{"compound": "ZnGeAs2", "space_group": "F-43m, #216", "method": "r2SCAN+rVV10", "volume [Å³ per atom]": 22.5, "experimental value": "ZnGeAs2 (I-42d): volume 22.40 Å³/atom (diffraction)"}
{"compound": "La2Te2O12S2", "space_group": "P1, #1", "method": "r2SCAN+rVV10", "energy of formation [eV per atom]": -2.09}
{"compound": "V6Al7LaO18", "space_group": "R-3, #148", "method": "HSE06 hybrid DFT", "net moment [μB per atom]": 0.00}
{"compound": "Cs2Ag4CdFe6F26", "space_group": "R-3m", "method": "r2SCAN meta-GGA", "shear modulus [GPa]": 22, "Young's modulus [GPa]": 57}
{"compound": "Nb2Tc", "space_group": "I4/mmm", "system": "compare: elements", "method": "RPBE", "volume in RPBE [Å³ per atom]": 17.09, "formation energy in RPBE [eV per atom]": -0.270}
{"compound": "TiCuBaTe3", "space_group": "Cmcm, #63", "method": "DFT (PBEsol)", "largest atomic moment [μB]": 0.85, "magnetisation [T]": 0.07, "size of the spin polarisation at Fermi level [%]": 95, "lead of parallel spins over the best other order [meV per magnetic atom]": 4}
{"compound": "Ni6Si2B", "space_group": "P-62m, #189", "system": "(20-21) face, NSP calculation", "method": "r2SCAN meta-GGA", "work function [eV]": 4.93}
{"compound": "Ca4Ru3SbO14", "space_group": "R-3m", "method": "r2SCAN meta-GGA", "largest atomic moment [μB]": 1.43, "magnetisation [T]": 0.00, "lead of parallel spins over the best other order [meV per magnetic atom]": -72}
{"compound": "FeCN3H6S2", "space_group": "C2/c, #15", "method": "r2SCAN+rVV10", "calculated band gap [eV]": 1.51}
{"compound": "V3Mg2O8", "space_group": "P63mc, #186", "method": "r2SCAN+U", "remark": "the magnetic order is undecided", "net moment [μB per atom]": 0.23}
{"compound": "MoSeF7", "space_group": "P1, #1", "method": "r2SCAN+U+rVV10", "volume [Å³ per atom]": 14.5}
{"compound": "BaNi2SiO6", "space_group": "P-1", "method": "r2SCAN+U", "density [g/cm³]": 4.83, "energy above competing phases [meV/atom]": 76}